Calculated properties

ZrMn2Pd9 (P4/mmm) was studied in OFR2 (remark: doubtful: it includes the strain energy of another functional's geometry), where its formation energy from the elements equals -0.45 eV atom⁻¹. Within TASK, Sc2FeCo3 (R-3m) (-0.8% biaxial strain in the (0001) plane) is found to have a net magnetic moment μ of 0.82 μB per atom. Within DFT-r2SCAN, hexagonal CdKCO3F (P-6m2, No. 187) (under 3 GPa) is found to have a calculated band-gap energy of 2.83 eV. In experiments on CdKCO3F (P-6m2) at ambient pressure, the optical gap is 5.46 eV (powder, UV-vis diffuse reflectance). Within AM05, Ti4Mn3Fe (P4/mmm) is found to have a calculated band-gap energy of 0.00 eV. ZrMo3S8 (Imm2) (+2% biaxial strain in the (010) plane, other dimensions held) was studied in r²SCAN+D3(BJ), where its avg. NN distance rNN equals 2.441 Å, its distance from sulfur to the closest atom in its first coordination shell equals 2.424 Å and its first-shell S bond distance (max.) equals 2.596 Å. Within PET-OMAD-S (machine-learned potential), orthorhombic beryllium silicon nitride ((001) plane strained biaxially by -1.5%) is found to have a strain energy per atom of 7.153 meV per atom and an average in-plane stress (σxx + σyy)/2 (tensile > 0) of -9.330 GPa. rhombohedral WMnAg2O6 (R3, No. 146) was studied in LDA+U, where its net magnetic moment μ equals 0.30 μB per atom. tetragonal IrTi8 (I4/mmm, No. 139) was studied in DFT-r2SCAN, where its volume equals 16.5 Å^3/atom.